crystal  symmetry  system  observed  theory  result
Pt₃S₂Se₄  No. 8  -  -  PBE+D3(BJ)  mass density 9.421 g/cm3; ⟨dNN⟩ 2.461 Å; length of lattice vector a 11.48 Å; lattice parameter b 3.708 Å; unit-cell parameter c 7.998 Å; conventional unit-cell parameter β 92.64 degrees
yttrium tantalate  No. 12  -  YTaO4 (phase not stated): density = 7.5 g/cm³ (Nb-activated phosphor)  DFT-PBEsol  mass density 6.114 g/cm3; ⟨dNN⟩ 1.971 Å; length of lattice vector a 13.45 Å; lattice parameter b 3.964 Å; unit-cell parameter c 7.093 Å; conventional unit-cell parameter β 106.5 degrees
linnaeite (tricobalt tetrasulfide)  -  biaxially strained by +0.5% in the (001) plane  unstrained Co3S4 (linnaeite, Fd-3m): density = 4.83 g/cm³  DFT-PBE  mass density 5.001 g/cm3; ⟨dNN⟩ 2.173 Å; shortest S–neighbor distance in the first coordination shell 2.138 Å; distance from S to its farthest first-shell neighbor 2.266 Å; out-of-plane strain normal to (001) -0.516 %
LaMg2Ge2  P-3m1  -  -  DFT-PBEsol  mass density 4.519 g/cm3; ⟨dNN⟩ 2.798 Å; length of lattice vector a 4.462 Å; unit-cell parameter c 7.092 Å; average distance from the Mg site to its 4 nearest neighbors 2.746 Å
zinc blende tungsten carbide  -  -  WC (P-6m2): density = 15.7 g/cm³ (pore-free)  DFT (LDA)  mass density 12.97 g/cm3; ⟨dNN⟩ 2.012 Å; length of lattice vector a 4.647 Å; average distance from the W site to its 4 nearest neighbors 2.012 Å
Cr3MnGaSn  P4mm  -  -  DFT-PBEsol  mass density 8.619 g/cm3; ⟨dNN⟩ 2.479 Å; length of lattice vector a 2.963 Å; unit-cell parameter c 8.762 Å; average distance from the Sn site to its 14 nearest neighbors 2.823 Å
Cs₂CdSeSO₆  No. 166  ordered, space group R3̄m, 0% unlike pairs  -  DFT-r2SCAN  mass density 4.835 g/cm3; ⟨dNN⟩ 1.971 Å; length of lattice vector a 5.758 Å; unit-cell parameter c 42.00 Å
zirconium silicate  No. 5  -  ZrSiO4 (phase not stated): density = 4.68 g/cm³  DFT-PBE  mass density 2.140 g/cm3; ⟨dNN⟩ 1.712 Å; length of lattice vector a 5.875 Å; lattice parameter b 10.18 Å; unit-cell parameter c 9.517 Å; conventional unit-cell parameter β 90.00 degrees
Nb5C6  P63/mcm  -  -  DFT-PBE  mass density 6.744 g/cm3; ⟨dNN⟩ 2.211 Å; length of lattice vector a 5.507 Å; unit-cell parameter c 10.06 Å; average distance from the C site to its 5 nearest neighbors 2.215 Å
ScTa₂Fe  No. 123  -  -  DFT (LDA)  mass density 11.90 g/cm3; ⟨dNN⟩ 2.686 Å; length of lattice vector a 2.984 Å; unit-cell parameter c 7.250 Å; average distance from the Sc site to its 12 nearest neighbors 2.992 Å
CaMg2AsBi  P3m1  -  -  DFT-PBEsol  mass density 4.740 g/cm3; ⟨dNN⟩ 2.816 Å; length of lattice vector a 4.535 Å; unit-cell parameter c 7.329 Å; average distance from the As site to its 7 nearest neighbors 2.892 Å
indium oxide  No. 12  -  In2O3 (cubic, Ia-3): density = 7.117 g/cm³  DFT-PBEsol  mass density 6.971 g/cm3; ⟨dNN⟩ 2.090 Å; length of lattice vector a 12.13 Å; lattice parameter b 3.314 Å; unit-cell parameter c 6.862 Å; conventional unit-cell parameter β 106.4 degrees
MnFe₂CoNi₈  No. 99  -  -  DFT-PBE  mass density 8.579 g/cm3; ⟨dNN⟩ 2.499 Å; length of lattice vector a 3.541 Å; unit-cell parameter c 10.73 Å; average distance from the Co site to its 12 nearest neighbors 2.508 Å
zirconium nitride  No. 194  -  ZrN (fcc, Fm-3m): density = 7.09 g/cm³  DFT (LDA)  mass density 7.523 g/cm3; ⟨dNN⟩ 2.266 Å; length of lattice vector a 3.147 Å; unit-cell parameter c 5.415 Å; average distance from the Zr site to its 6 nearest neighbors 2.266 Å
palmierite-type Ba₃Nb₂O₈  No. 166  -  a = 6.048, c = 21.289 Å (diffraction)  DFT-PBE  mass density 5.173 g/cm3; ⟨dNN⟩ 2.035 Å; length of lattice vector a 6.136 Å; unit-cell parameter c 21.44 Å; average distance from the Nb site to its 4 nearest neighbors 1.850 Å
Sr₂HgB₂O₆  No. 166  -  -  DFT-r2SCAN  mass density 5.662 g/cm3; ⟨dNN⟩ 1.709 Å; length of lattice vector a 5.266 Å; unit-cell parameter c 18.07 Å; average distance from the Sr site to its 12 nearest neighbors 2.792 Å
FeSn2  I4/mcm  spins alternating (100) planes  -  DFT-PBEsol  mass density 8.938 g/cm3; ⟨dNN⟩ 2.708 Å
Au₂HgGeS₄  No. 121  -  -  DFT-PBEsol  mass density 7.414 g/cm3; ⟨dNN⟩ 2.356 Å; length of lattice vector a 5.666 Å; unit-cell parameter c 11.10 Å; average distance from the Hg site to its 4 nearest neighbors 2.582 Å
Al₃NPAs  No. 156  -  -  DFT-PBEsol  mass density 3.165 g/cm3; ⟨dNN⟩ 2.148 Å; length of lattice vector a 3.653 Å; unit-cell parameter c 9.117 Å; average distance from the Al site to its first coordination shell 2.227 Å
La₂CoFeO₆  No. 123  -  -  DFT-PBE  mass density 7.098 g/cm3; ⟨dNN⟩ 2.072 Å; length of lattice vector a 3.869 Å; unit-cell parameter c 7.636 Å; average distance from the Co site to its 6 nearest neighbors 1.924 Å
Zr₂CuSe₄  No. 227  biaxially strained by +0.5% in the (110) plane  -  DFT-PBEsol  mass density 5.918 g/cm3; ⟨dNN⟩ 2.450 Å; shortest Se–neighbor distance in the first coordination shell 2.353 Å; distance from Se to its farthest first-shell neighbor 2.354 Å; out-of-plane strain normal to (110) -0.573 %
YScGaN₃  No. 156  -  -  DFT-PBE  mass density 5.683 g/cm3; ⟨dNN⟩ 2.262 Å; length of lattice vector a 3.265 Å; unit-cell parameter c 7.772 Å; average distance from the Ga site to its 6 nearest neighbors 2.226 Å
chromium disulfide  No. 227  initial structure: Fd-3m  -  rev-vdW-DF2  mass density 3.726 g/cm3; ⟨dNN⟩ 2.339 Å; length of lattice vector a 9.390 Å; minimum nearest-neighbour distance for Cr 2.339 Å
K2AuTlI6  P4/mmm  -  -  DFT-PBE  mass density 4.661 g/cm3; ⟨dNN⟩ 3.135 Å; length of lattice vector a 6.073 Å; unit-cell parameter c 11.99 Å; average distance from the Tl site to its 6 nearest neighbors 3.104 Å